{"compound": "InSb", "space_group": "Pmmn", "system": "-3% uniaxial strain along [010]", "method": "GGA-PBE", "volume [Å^3/atom]": 28.4, "measured": "unstrained InSb (F-43m): volume = 34.12 Å³/atom (diffraction)"}
{"compound": "beta-NaFeO2-type ZnGeN₂", "method": "r2SCAN+SOC", "volume [Å^3/atom]": 11.3, "measured": "volume = 11.40 Å³/atom (diffraction)"}
{"compound": "Ta₃WC₄", "space_group": "C2/m", "method": "r²SCAN", "volume [Å^3/atom]": 11.0}
{"compound": "cubic perovskite CsCaF₃", "system": "+3% biaxial strain in the (001) plane", "method": "PET-OMAD-S+D3(BJ) (machine-learned potential)", "volume [Å^3/atom]": 18.5}
{"compound": "Ba₂SnTiO₆", "space_group": "Amm2", "method": "PET-OMat-S (machine-learned potential)", "volume [Å^3/atom]": 14.2}
{"compound": "CrSe₂", "space_group": "P3̄m1", "system": "-0.75% biaxial strain in the (0001) plane", "method": "rev-vdW-DF2", "volume [Å^3/atom]": 19.6}
{"compound": "Mn3Al", "space_group": "Fm-3m", "method": "GGA-PBE", "remark": "not the ground state", "volume [Å^3/atom]": 11.6}
{"compound": "PHF2", "space_group": "P212121", "system": "-1% biaxial strain in the (001) plane", "method": "r2SCAN+D3(BJ)", "volume [Å^3/atom]": 12.0}
{"compound": "MgCd₂STe₂", "space_group": "Imm2", "system": "+1% biaxial strain in the (100) plane", "method": "GGA-PBE", "volume [Å^3/atom]": 32.0}
{"compound": "Pt3Al", "space_group": "Pm-3m", "method": "GGA-PBEsol", "volume [Å^3/atom]": 14.6}
{"compound": "TiSiO4", "space_group": "C2", "method": "MACE-MPA-0 (machine-learned potential)", "volume [Å^3/atom]": 18.3}
{"compound": "GeSi₉", "space_group": "I4̄m2", "system": "-1.6% uniaxial strain along [100]", "method": "Tersoff (force field)", "volume [Å^3/atom]": 20.1}
{"compound": "WSnTe₄", "space_group": "P3m1", "method": "DFT-LDA", "volume [Å^3/atom]": 26.9}
{"compound": "Zn₅S₃SeTe", "space_group": "R3m", "system": "-2.4% biaxial strain in the (0001) plane", "method": "DFT-LDA", "volume [Å^3/atom]": 20.3}
{"compound": "In2PCl", "space_group": "P-6m2", "system": "at 6 GPa", "method": "rev-vdW-DF2", "volume [Å^3/atom]": 25.5}
{"compound": "Hf₂WMoN₄", "space_group": "C2/m", "system": "at 1.5 GPa", "method": "PET-OMAD-S (machine-learned potential)", "volume [Å^3/atom]": 10.7}
{"compound": "BaSrCoNiO₅", "space_group": "Pmmm", "system": "-3% biaxial strain in the (100) plane", "method": "SevenNet-l3i5 (machine-learned potential)", "volume [Å^3/atom]": 13.0}
{"compound": "Hf₃Zr₂N₅", "space_group": "R3̄m", "system": "at 12 GPa", "method": "GGA-PBEsol", "volume [Å^3/atom]": 11.1}
{"compound": "InBSb₂", "space_group": "P3m1", "system": "at 3 GPa", "method": "r2SCAN+SOC", "volume [Å^3/atom]": 24.7}
{"compound": "Y₄GaN₅", "space_group": "R3m", "method": "PET-MAD-S 1.6 (machine-learned potential)", "volume [Å^3/atom]": 16.9}
{"compound": "Cr2Te3", "space_group": "R-3", "system": "+2.4% uniaxial strain along [0001]", "method": "GGA-PBEsol", "volume [Å^3/atom]": 23.2, "measured": "unstrained Cr2Te3 (P-31c): volume = 24.27 Å³/atom (diffraction)"}
{"compound": "Cd₂ZnS₂Se", "space_group": "P3m1", "method": "Stillinger-Weber (force field)", "volume [Å^3/atom]": 24.0}
{"compound": "SnSeTe", "space_group": "R3m", "method": "PBE+D3(BJ)", "volume [Å^3/atom]": 27.2}
{"compound": "MgSr₂TeO₆", "space_group": "P4/mmm", "method": "r2SCAN+D4", "volume [Å^3/atom]": 12.8}
{"compound": "Hf₃ZrN₄", "space_group": "Cmmm", "system": "+0.75% biaxial strain in the (001) plane", "method": "MACE-MPA-0 (machine-learned potential)", "volume [Å^3/atom]": 11.9}
{"compound": "InAlNSb", "space_group": "R3m", "method": "SCAN", "volume [Å^3/atom]": 21.5}
{"compound": "HfSiO₄", "space_group": "P6̄m2", "system": "-4.5% biaxial strain in the (0001) plane", "method": "r2SCAN+rVV10", "volume [Å^3/atom]": 21.9, "measured": "unstrained HfSiO4 (I41/amd): volume = 10.73 Å³/atom (diffraction)"}
{"compound": "IrPtGeSi", "space_group": "Pm", "system": "-1.5% biaxial strain in the (001) plane", "method": "PET-OMAD-S (machine-learned potential)", "volume [Å^3/atom]": 14.9}
{"compound": "Ge₂BiSbS₅", "space_group": "R3m", "method": "DFT-LDA", "volume [Å^3/atom]": 21.8}
{"compound": "Cd₂SeTe", "space_group": "P4̄m2", "method": "Stillinger-Weber (force field)", "volume [Å^3/atom]": 30.7}
{"compound": "CuAgCl₂", "space_group": "P4̄m2", "method": "GFN1-xTB (tight binding)", "remark": "doubtful: it relaxed to a cell whose proportions differ from the given one's by over 8%", "volume [Å^3/atom]": 23.8}
{"compound": "RuCo₂Ni₂Si₁₀", "space_group": "R3m", "system": "+1.2% biaxial strain in the (0001) plane", "method": "GGA-PBEsol", "volume [Å^3/atom]": 13.3}